{"compound": "monoclinic Sc₂InAl₂GaN₆", "space_group": "Pm, No. 6", "method": "r2SCAN+D3(BJ)-ATM", "volume [Å³ per atom]": 10.2}
{"compound": "cubic LiRuGa₂", "space_group": "Fm-3m, No. 225", "method": "PET-OMat-S (machine-learned potential)", "volume [Å³ per atom]": 14.0, "lab value": "volume = 14.03 Å³/atom (diffraction)"}
{"compound": "orthorhombic Pd₂B", "space_group": "Pnnm, No. 58", "method": "DFT (r2SCAN)", "volume [Å³ per atom]": 12.7, "lab value": "volume = 12.47 Å³/atom (diffraction)"}
{"compound": "trigonal K₃Ga₃S₃Te₂Se", "space_group": "P31m, No. 157", "method": "HSE06+D3(BJ)", "volume [Å³ per atom]": 26.6}
{"compound": "monoclinic FeC₂N₂S₂", "space_group": "C2/m, No. 12", "system": "uniaxially strained by +0.75% along [100]", "method": "r2SCAN+rVV10", "remark": "not the ground state", "volume [Å³ per atom]": 16.5, "lab value": "unstrained FeC2N2S2 (C2/m): volume = 16.92 Å³/atom (10 K, diffraction)"}
{"compound": "MgZn3O2S2", "space_group": "C2", "method": "DFT-PBEsol", "volume [Å³ per atom]": 15.4}
{"compound": "monoclinic In₃AlP₂Sb₂", "space_group": "Pm, No. 6", "method": "DFT (r2SCAN)", "volume [Å³ per atom]": 28.5}
{"compound": "cubic K₂NbRuO₆", "space_group": "Fm-3m, No. 225", "method": "DFT-PBEsol", "volume [Å³ per atom]": 12.0}
{"compound": "Al4SeS3", "space_group": "Cm", "method": "rVV10", "volume [Å³ per atom]": 23.2}
{"compound": "cubic Ba₂SiGeO₆", "space_group": "Fm-3m, No. 225", "method": "DFT (r2SCAN)", "volume [Å³ per atom]": 11.4}
{"compound": "rhombohedral Bi₂SSe₂", "space_group": "R-3m, No. 166", "method": "r2SCAN+D3(BJ)", "volume [Å³ per atom]": 28.0}
{"compound": "trigonal silicon monophosphide (SiP)", "space_group": "P-3m1, No. 164", "system": "-1% (0001) biaxial strain", "method": "DFT (LDA)", "volume [Å³ per atom]": 19.5, "lab value": "unstrained SiP (Cmc21): volume = 20.64 Å³/atom (293 K, diffraction)"}
{"compound": "triclinic NaLiNi₂O₄", "space_group": "P-1, No. 2", "method": "DFT (r2SCAN)", "volume [Å³ per atom]": 9.2}
{"compound": "monoclinic ordered Ga₀.₂₅In₀.₇₅As", "space_group": "P2/m, No. 10", "system": "under 6 GPa", "method": "hybrid DFT (HSE06)", "volume [Å³ per atom]": 20.7}
{"compound": "cubic ScAuIn", "space_group": "F-43m, No. 216", "method": "DFT-PBEsol", "volume [Å³ per atom]": 22.4}
{"compound": "rhombohedral AcRhH₆", "space_group": "R-3m, No. 166", "system": "-2% (0001) biaxial strain", "method": "sX-LDA", "volume [Å³ per atom]": 9.4}
{"compound": "Sr4GeS5", "space_group": "I4", "system": "at 1 GPa", "method": "PET-OMat-S (machine-learned potential)", "volume [Å³ per atom]": 26.4}
{"compound": "tetragonal Ti₈Si₅C", "space_group": "I-4, No. 82", "method": "PET-OMat-S (machine-learned potential)", "volume [Å³ per atom]": 14.8}
{"compound": "Sc2Ni2Si", "space_group": "Immm", "system": "-1.5% biaxial strain in the (001) plane", "method": "DFT (r2SCAN)", "volume [Å³ per atom]": 15.0}
{"compound": "orthorhombic Ga₃BNP₃", "space_group": "Amm2, No. 38", "method": "DFT (r2SCAN)", "volume [Å³ per atom]": 15.6}
{"compound": "Pb2CdO2ICl", "space_group": "Cm", "method": "rVV10", "volume [Å³ per atom]": 24.5}
{"compound": "cubic ZrRhAs", "space_group": "F-43m, No. 216", "method": "PET-MAD-S 1.6 (machine-learned potential)", "volume [Å³ per atom]": 18.8}
{"compound": "triclinic CdHg₃Zn₂Se₆", "space_group": "P1, No. 1", "method": "MACE-MPA-0 (machine-learned potential)", "volume [Å³ per atom]": 28.2}
{"compound": "trigonal HgZn₃SSe₃", "space_group": "P3m1, No. 156", "method": "DFT-PBEsol", "volume [Å³ per atom]": 23.0}
{"compound": "orthorhombic TaVGe₂Si₂", "space_group": "Amm2, No. 38", "method": "mBEEF", "volume [Å³ per atom]": 14.2}
{"compound": "tetragonal Li₂CdI₄", "space_group": "P-42m, No. 111", "method": "DFT (r2SCAN)", "volume [Å³ per atom]": 37.2}
{"compound": "monoclinic In₅PN₂Sb₂", "space_group": "C2/m, No. 12", "method": "HISS", "remark": "doubtful: it relaxed to a cell whose proportions differ from the given one's by over 8%", "volume [Å³ per atom]": 19.9}
{"compound": "cubic TaNi₅", "space_group": "F-43m, No. 216", "method": "PET-MAD-S 1.6 (machine-learned potential)", "volume [Å³ per atom]": 11.6}
{"compound": "orthorhombic tripotassium orthovanadate (K₃VO₄)", "space_group": "Imm2, No. 44", "method": "DFT (r2SCAN)", "volume [Å³ per atom]": 19.2, "lab value": "K3VO4 (I-42m): volume = 17.82 Å³/atom (diffraction)"}
{"compound": "monoclinic HfZrTiS₆", "space_group": "Cm, No. 8", "method": "HSE06+D3(BJ)", "volume [Å³ per atom]": 20.2}
{"compound": "Ge5Si", "space_group": "P3m1", "method": "DFT (r2SCAN)", "volume [Å³ per atom]": 22.3}
{"compound": "tetragonal cadmium diarsenide (CdAs₂)", "space_group": "I4₁22, No. 98", "method": "r2SCAN-L", "volume [Å³ per atom]": 25.7}